Task: estimate the DFT (r2SCAN) result for LiPbBiF8 (I-4).
Answer: formation energy from the elements -2.47 eV/atom

Q: What does DFT (r2SCAN) give for SrGd2B2N4 (Immm)?
A: The formation energy from the elements is -1.42 eV/atom.

Task: estimate the DFT (r2SCAN) result for La3Ru (I-42m).
Answer: formation energy from the elements -0.16 eV/atom

Task: estimate the DFT (r2SCAN) result for Li4TiSiO6 (Cm).
Answer: formation energy from the elements -2.77 eV/atom

Q: What does r²SCAN+rVV10 give for ZrNSe (P-3m1)?
A: The formation energy from the elements is -1.43 eV/atom.

Task: estimate the r²SCAN+rVV10 result for Ca3InN (Pm-3m).
Answer: formation energy from the elements -0.80 eV/atom

Task: estimate the DFT (r2SCAN) result for CoAlV2O8 (Cm).
Answer: formation energy from the elements -2.40 eV/atom

Task: estimate the hybrid DFT (HSE06) result for GaAlO3 (R-3).
Answer: formation energy from the elements -2.54 eV/atom

Task: estimate the DFT (r2SCAN) result for Li2TlBi3F16 (P-4).
Answer: formation energy from the elements -2.43 eV/atom

Q: What does DFT (r2SCAN) give for Th2Tc3Al (P63/mmc)?
A: The formation energy from the elements is -0.27 eV/atom.

Task: estimate the DFT (r2SCAN) result for KH (Fm-3m).
Answer: formation energy from the elements -0.29 eV/atom
Experiment gives it a formation enthalpy of -57.74 kJ/mol, or -0.2992 eV/atom (powder, 298.15 K, National Bureau of Standards evaluation of thermochemical measurements).

Q: What does DFT (r2SCAN) give for ThRhPd2 (P4/mmm)?
A: The formation energy from the elements is -0.92 eV/atom.

Task: estimate the DFT (r2SCAN) result for ScNiAsH (P-6m2).
Answer: formation energy from the elements -0.85 eV/atom

Task: estimate the DFT (r2SCAN) result for ZrTa2Tc2Os (Pmma).
Answer: formation energy from the elements -0.58 eV/atom

Q: What does r²SCAN+rVV10 give for RbSb3Se5 (Pnma)?
A: The formation energy from the elements is -0.51 eV/atom.

Task: estimate the r²SCAN+rVV10 result for NaLiSbBr4 (I-4m2).
Answer: formation energy from the elements -1.12 eV/atom